{"formula": "Cd2HgSnS4", "sg": "Pmm2", "xc": "HSE06 hybrid DFT", "volume [Å³/atom]": 28}
{"formula": "strontium vanadium oxide (Sr3VO4)", "sg": "P2/c, no. 13", "xc": "HISS", "volume [Å³/atom]": 15}
{"formula": "Mg2PH", "sg": "R-3m", "xc": "DFT (PBEsol)", "volume [Å³/atom]": 14}
{"formula": "otavite (CdCO3)", "sg": "R-3c", "experimental value": "volume = 11.39 Å³/atom (diffraction)", "xc": "DFT (PBEsol)", "volume [Å³/atom]": 11}
{"formula": "GaAlN2", "sg": "R3m", "case": "+1% biaxial strain in the (0001) plane", "xc": "PET-OMat-S (machine-learned potential)", "volume [Å³/atom]": 11}
{"formula": "Al1 B4 N5", "sg": "R3m, no. 160", "case": "under biaxial strain of -1% in the (0001) plane", "xc": "PET-OMat-S+D3(BJ) (machine-learned potential)", "volume [Å³/atom]": 7}
{"formula": "potassium cadmium tin sulfide (K2CdSnS4)", "sg": "C2, no. 5", "case": "uniaxial [010] strain of +1.6%", "xc": "DFT (PBEsol)", "volume [Å³/atom]": 28}
{"formula": "Co2 Ni1 P6 Si3", "sg": "C2, no. 5", "xc": "r2SCAN+rVV10", "volume [Å³/atom]": 16}
{"formula": "cobalt rhodium silicide (Co3RhSi8)", "sg": "P422, no. 89", "xc": "HSE06 hybrid DFT", "volume [Å³/atom]": 12}
{"formula": "RuNiCu2Al4 intermetallic", "sg": "Pmmm, no. 47", "xc": "SevenNet-l3i5 (machine-learned potential)", "volume [Å³/atom]": 13}
{"formula": "magnesium tungsten arsenide (Mg3WAs3)", "sg": "Cmcm, no. 63", "xc": "r2SCAN meta-GGA", "volume [Å³/atom]": 20}
{"formula": "Ta3Mo3Al2C4", "sg": "P-3m1", "xc": "HSE06 hybrid DFT", "volume [Å³/atom]": 13}
{"formula": "B1 Ga1 In4 P6", "sg": "C222, no. 21", "xc": "PET-OMat-S (machine-learned potential)", "volume [Å³/atom]": 22}
{"formula": "cadmium mercury zinc selenide (Cd5HgZn2Se8)", "sg": "P3m1, no. 156", "xc": "Stillinger-Weber (force field)", "volume [Å³/atom]": 26}
{"formula": "AuPbSb", "sg": "F-43m", "xc": "r2SCAN meta-GGA", "volume [Å³/atom]": 27}
{"formula": "palladium silver oxide (PdAgO2)", "sg": "Pmmm, no. 47", "case": "under biaxial strain of -1% in the (001) plane", "xc": "DFT (PBEsol)", "volume [Å³/atom]": 13}